Simulation summary

calcium sulfate (space group No. 216), uniaxial [111] strain of +2%, laterally clamped; r²SCAN (remark: doubtful); hole effective mass (harmonic mean over directions) 4.159 mₑ
GaB5N4P2 (space group No. 38), under 4.5 GPa pressure; PBE+D3(BJ); cell parameter a 6.014 Å; b lattice parameter 2.801 Å; c-axis lattice parameter 15.05 Å; density ρ 3.167 g/cm3; mean nearest-neighbour (NN) spacing 1.564 Å; shortest P nearest-neighbour distance 1.717 Å
YCuSe2 (space group P21/c), -1.5% biaxial strain in the (100) plane; PBEsol; hole effective mass (harmonic mean over directions) 0.330 mₑ; E_strain 4.148 meV/atom; half-trace of the in-plane stress tensor (compression negative) -2.167 GPa
HfTiN2 (space group P4/nmm); PBEsol; DOS within ~0.2 eV of EF 0.394 states/eV per atom
rock-salt LaN (space group Fm-3m); PBEsol; cell parameter a 5.249 Å; density ρ 7.021 g/cm3; mean nearest-neighbour (NN) spacing 2.625 Å; vs measured: a = 5.299 Å (powder X-ray diffraction), density = 6.85 g/cm³ (cubic, theoretical density)
GaAl4P5 (space group R3m), +2% biaxial strain in the (0001) plane; PBEsol; atomic volume 21.0 Å³ per atom
Ta2Nb5VN8 (space group No. 156); PET-MAD-S 1.6 (machine-learned potential); atomic volume 12.7 Å³ per atom
HZO (space group No. 113); HSE06+D3(BJ); calculated band gap 5.48 eV
VZn3 (space group No. 221); SCAN; DOS within ~0.2 eV of EF 0.438 states/eV per atom; Fermi velocity averaged over the Fermi surface 3.997 10⁵ m/s
KCuO (space group No. 139); RPBE (remark: doubtful: it includes the strain energy of another functional's geometry); ΔEf -0.96 eV per atom
Y2TlP3 (space group No. 187), in the unit cell of Y2InP3; PBEsol; mean nearest-neighbour (NN) spacing 2.779 Å; ⟨d⟩ from the Tl site to its 6 NNs 2.823 Å
bismuth selenide, 2D sheet; HSE06@PBE; calculated band gap 1.68 eV
NbAl2 (space group No. 191); PBEsol; atomic volume 16.0 Å³ per atom
MoWTe4 (space group No. 187); SCAN (remark: doubtful: it includes the strain energy of another functional's geometry); ΔEf -0.14 eV per atom
Si5GeSb8 (space group No. 6), [100] axis strained uniaxially by +1%; LDA (remark: doubtful); DOS within ~0.4 eV of EF 0.294 states/eV per atom
lanthanum yttrium oxide (space group No. 156), (10-10) in-plane biaxial strain of -1.5%; HSE06@PBE; calculated minimum direct band gap 6.192 eV
ZrSSe, sheet; r²SCAN; hole effective mass (harmonic mean over directions) 0.221 mₑ
NbMoV2S8 (space group Pmmm); WC (remark: doubtful); largest single-site spin moment (m_max) 0.295 Bohr magnetons
AgCu2Sn (space group No. 38), (100) in-plane biaxial strain of -0.75%; PBEsol; cell parameter a 4.406 Å; b lattice parameter 5.617 Å; c-axis lattice parameter 9.876 Å; density ρ 9.610 g/cm3; mean nearest-neighbour (NN) spacing 2.686 Å; shortest Cu nearest-neighbour distance 2.610 Å
HfMoN2O2 (space group No. 12); TPSS (remark: doubtful: it includes the strain energy of another functional's geometry); ΔEf -1.56 eV per atom
2H-tungsten ditelluride (space group No. 194); HSE06@PBE; calculated band gap 1.19 eV; vs measured: WTe2 (1T', 6-layer polytype): band gap = 0.06 eV (quantum spin Hall monolayer on bilayer graphene/6H-SiC, ARPES)
InBN2 (space group R32), at 4 GPa; rev-vdW-DF2; dilatation ΔV/V -6.492 %
HfTi2WO8 (space group No. 44); PBEsol; magnetic moment per atom 0.13 μ_B/atom
ZrMoO5 (space group No. 6), (010) in-plane biaxial strain of +1%; PBE (remark: doubtful: the k-points may have missed a band edge, or a crossing of bands); average electron effective mass 0.72 mₑ